- PtCoO2 (R-3m): r²SCAN a 2.822 Å, c-axis lattice parameter 17.79 Å; vs measured: a = 2.82, c = 17.8 Å (delafossite)
- TiNb2Al9 (Fmmm): r²SCAN a 5.419 Å, cell parameter along the b axis 8.582 Å, c-axis lattice parameter 16.24 Å
- Sr9Sn3O2 (P-3m1), Sb substituting for Sn (site 2 of 2), 1 in 6: r²SCAN a 7.375 Å, c-axis lattice parameter 9.046 Å, average of the 12 shortest interatomic distances from the doping site 3.711 Å, volume change per atom -0.411 %
- Si5Ge4Sn (C2): r²SCAN a 12.57 Å, cell parameter along the b axis 5.641 Å, c-axis lattice parameter 8.908 Å
- Cu2ZnSnS4 (I-4), I substituting for S, 1 in 16: r²SCAN a 5.462 Å, c-axis lattice parameter 10.97 Å, average of the 4 shortest interatomic distances from the doping site 2.826 Å, volume change per atom 3.173 %
- lime (CaO), K_Ca, 1 in 16: r²SCAN a 4.823 Å, average of the 6 shortest interatomic distances from the doping site 2.552 Å, volume change per atom 1.784 %
- LaAuAs (P63/mmc), Ag substituting for Au, 1 in 8: r²SCAN a 4.409 Å, c-axis lattice parameter 8.535 Å, average of the 3 shortest interatomic distances from the doping site 2.533 Å, volume change per atom 0.062 %
- In2Au2Sn (P-3m1): r²SCAN a 4.577 Å, c-axis lattice parameter 6.559 Å
- Au7Ag2 (P-31m, No. 162): r²SCAN a 5.017 Å, c-axis lattice parameter 7.215 Å
- PdWP2 (P63/mmc, No. 194), Bi_P, 1 in 16: r²SCAN a 3.441 Å, c-axis lattice parameter 12.13 Å, average of the 6 shortest interatomic distances from the doping site 2.752 Å, volume change per atom 2.833 %
- Y5Sn3 (P63/mcm, No. 193), As_Sn, 1 in 12: r²SCAN a 8.922 Å, c-axis lattice parameter 6.560 Å, average of the 11 shortest interatomic distances from the doping site 3.325 Å, volume change per atom -1.323 %
- Y2RhGa3 (P63/mmc): r²SCAN a 5.488 Å, c-axis lattice parameter 8.589 Å, volumetric mass density 7.263 g/cm^3, ⟨dNN⟩ 2.789 Å, closest atom–atom distance 2.656 Å
- Rb2Cu2ZrS4 (P-1), Sr substituting for Rb, 1 in 6: r²SCAN a 3.814 Å, cell parameter along the b axis 7.298 Å, c-axis lattice parameter 7.581 Å, average of the 13 shortest interatomic distances from the doping site 3.415 Å, volume change per atom -2.427 %
- Si8CGe7 (Pm): r²SCAN a 6.626 Å, cell parameter along the b axis 3.826 Å, c-axis lattice parameter 12.67 Å
- Hf2TiNi (P4/mmm, No. 123), Nb_Hf, 1 in 16: r²SCAN a 3.178 Å, c-axis lattice parameter 6.962 Å, average of the 13 shortest interatomic distances from the doping site 2.948 Å, volume change per atom -0.225 %
- HgZnO2 (I-42d), In substituting for Hg, 1 in 8: r²SCAN a 4.976 Å, c-axis lattice parameter 9.341 Å, average of the 4 shortest interatomic distances from the doping site 2.100 Å, volume change per atom -0.256 %